Simulation summary

NaYS2 (R-3m)
functional: r2SCAN
length of lattice vector a: 3.973 Å
c-axis length: 19.82 Å
lab value: a = 3.968, c = 19.89 Å (powder, diffraction)